Formula, Symmetry, observed, Functional, Remark, Result
BeP2, C2/c, -, HSE, -, calculated least direct gap 1.65 eV
rhombohedral YAgS2 (yttrium silver sulfide), R3m, -, HSE06+D3, -, calculated least direct gap 3.42 eV; density 4.77 g/cm³; energy above competing phases 58 meV/atom
monoclinic Li5SbO5, C2/m, -, HSE, -, calculated least direct gap 5.31 eV
tetragonal K2HgSnTe4 (potassium mercury tin telluride), I-42m, -, HSE, -, calculated least direct gap 1.58 eV; density 5.31 g/cm³; energy above competing phases -8 meV/atom
hexagonal Sm(OH)3, P6_3/m, -, HSE, 4f levels left out, calculated least direct gap 5.50 eV
PdSeS, P212121, "PdSeS (alloy, Pbca): band gap 0.65 eV", HSE, -, calculated least direct gap 1.55 eV
Hg2ZnS3, Imm2, -, HSE, -, calculated least direct gap 1.11 eV; calculated band gap with spin-orbit coupling 1.11 eV
monoclinic Sr3IrO6 (strontium iridium oxide), P2_1/c, -, HSE, -, calculated least direct gap 2.09 eV
LuPaO4, P4/mmm, -, HSE, -, calculated least direct gap 4.25 eV; density 10.44 g/cm³; energy above competing phases -119 meV/atom
Pb5Sb8S17, C2/c, "band gap 1.5 eV (plagionite), band gap 1.53 eV (powder, diffuse reflectance absorption edge)", HSE, -, calculated least direct gap 2.04 eV; calculated band gap with spin-orbit coupling 1.86 eV
tetragonal Cu2InBSe4, I-4, -, r2SCANh, -, calculated least direct gap 1.66 eV; density 5.75 g/cm³; energy above competing phases 28 meV/atom
monoclinic BiP5 (bismuth phosphide), P2_1, -, HSE, -, calculated least direct gap 0.39 eV
Gd(OH)3, P63/m, -, HSE, -, calculated least direct gap 5.45 eV
α-KNO3, Pnma, density 2.1 g/cm³ (298 K), r2SCANh, -, calculated least direct gap 4.61 eV; density 2.17 g/cm³; energy above competing phases -142 meV/atom
monoclinic TiSi2O6, C2/c, -, HSE, -, calculated least direct gap 5.26 eV
rhombohedral CuGeAsS, R3m, -, HSE, -, calculated least direct gap 0.39 eV
rhombohedral Y2CO, R-3m, -, HSE, -, calculated least direct gap 0.62 eV
trigonal Sc4In2O9 (scandium indium oxide), P-3c1, -, HSE, -, calculated least direct gap 5.47 eV; calculated band gap with spin-orbit coupling 5.46 eV; density 5.11 g/cm³; energy above competing phases 46 meV/atom
monoclinic BaGa4O7 (barium gallium oxide), C2/c, -, HSE, -, calculated least direct gap 4.25 eV; calculated band gap with spin-orbit coupling 4.25 eV; density 4.85 g/cm³; energy above competing phases -8 meV/atom
trigonal Zr2SnO6 (zirconium tin oxide), P-31m, -, B3LYP, -, calculated least direct gap 4.62 eV; calculated band gap with spin-orbit coupling 4.22 eV; density 5.83 g/cm³; energy above competing phases 176 meV/atom
Ca5CuO6, C2/m, -, r2SCAN+U, -, calculated least direct gap 1.65 eV
alpha-Na2Ti3Cl8, -, -, r2SCAN+U, -, calculated least direct gap 2.21 eV
tetragonal CaWO4 (calcium tungsten oxide), I4_1/a, "density 6 g/cm³ (scheelite, specific gravity)", HSE, -, calculated least direct gap 5.83 eV; density 6.05 g/cm³; energy above competing phases -115 meV/atom
hexagonal Sm3CuGeS7, P6_3, -, r²SCAN, 4f levels left out, calculated least direct gap 2.22 eV